First-principles data

MnFe2Pt2Co7 (No. 25), +4.5% shear deformation between [100] and [010]
functional: BLYP
net magnetization: 1.7 μB per atom

VNbSe4 (P21/c)
functional: DFT-LDA
net magnetization: 0.3 μB per atom

Sc2Fe17C3 (No. 166), +1.2% strain applied along the [0001] axis
functional: revPBE
net magnetization: 1.3 μB per atom

MgMnS2 (C2/m)
functional: DFT (PBE)
net magnetization: 0.0 μB per atom

PrAlSn (No. 109), under biaxial strain of +3% in the (001) plane
functional: rSCAN
net magnetization: 0.8 μB per atom

K2OsF5Br (No. 107)
functional: DFT (PBEsol)
net magnetization: 0.2 μB per atom

FePt2Ni (P4/mmm)
functional: DFT-LDA
net magnetization: 1.2 μB per atom

Co3Pt3Al2 (No. 69), fixed Co3Au3Al2 cell
functional: DFT (PBEsol)
net magnetization: 0.6 μB per atom

PbMnCl2I2, sheet
functional: revPBE
net magnetization: 0.8 μB per atom

MnCoGe (No. 194), under biaxial strain of +1% in the (0001) plane
functional: DFT-LDA
net magnetization: 1.0 μB per atom
expt.: MnCoGe (hexagonal Ni2In-type, P63/mmc): saturation moment per atom 0.9267 μB (literature measurement)

K2Co2O3 (No. 14)
functional: PBE+U
net magnetization: 0.0 μB per atom

Li2MnN2 (P-3m1)
functional: LDA (VWN)
net magnetization: 0.6 μB per atom

MnNiF4 (No. 65), under biaxial strain of +0.75% in the (100) plane
functional: DFT (PBEsol)
net magnetization: 0.5 μB per atom

NaLiFe2F6 (No. 38), +1% strain applied along the [100] axis
functional: PBEsol+U
net magnetization: 0.8 μB per atom

WTaIr2Co4 (No. 38)
functional: r2SCAN meta-GGA
remark: doubtful
net magnetization: 0.4 μB per atom

WCrO4 (No. 65)
functional: RPBE
net magnetization: 0.0 μB per atom

Nb3Co3C (No. 227)
functional: DFT (PBE)
net magnetization: 0.2 μB per atom

SrCo2Ti2O8 (No. 148)
functional: PBE+U
net magnetization: 0.0 μB per atom

MgMn6Sn6 (P6/mmm), spins ferromagnetic
functional: DFT (PBE)
net magnetization: 1.0 μB per atom

Sn2HfRuO6 (C2/m)
functional: LAK
net magnetization: 0.2 μB per atom

FeNiZnPb (No. 99)
functional: DFT (PBEsol)
net magnetization: 0.7 μB per atom

Co2AlCu (No. 187), fixed Co2NiCu cell
functional: DFT (PBE)
net magnetization: 0.6 μB per atom

Na2KCrF6 (No. 225)
functional: MS2
net magnetization: 0.3 μB per atom

Pb2TiVS6 (No. 25), under biaxial strain of +0.8% in the (001) plane
functional: HSE06 hybrid DFT
net magnetization: 0.1 μB per atom

FeCo7 (No. 123)
functional: DFT-LDA
net magnetization: 1.7 μB per atom

PtFe4 (I4/mmm)
functional: r2SCAN meta-GGA
net magnetization: 2.4 μB per atom

VPtSi (No. 216), fixed VCoSi cell
functional: DFT (PBEsol)
net magnetization: 0.2 μB per atom

VNiSi (F-43m)
functional: DFT (PBEsol)
net magnetization: 0.3 μB per atom

Cd2NiWO6 (R-3)
functional: r2SCAN meta-GGA
net magnetization: 0.0 μB per atom

YMn3V3Ge6 (No. 183), fixed YMn3Nb3Ge6 cell
functional: AM05
net magnetization: 0.5 μB per atom

PbGeMo2Te6 (No. 146)
functional: rev-vdW-DF2
net magnetization: 0.4 μB per atom

Co6GeSi5 (No. 25), -0.75% strain applied along the [001] axis
functional: DFT (PBE)
net magnetization: 0.2 μB per atom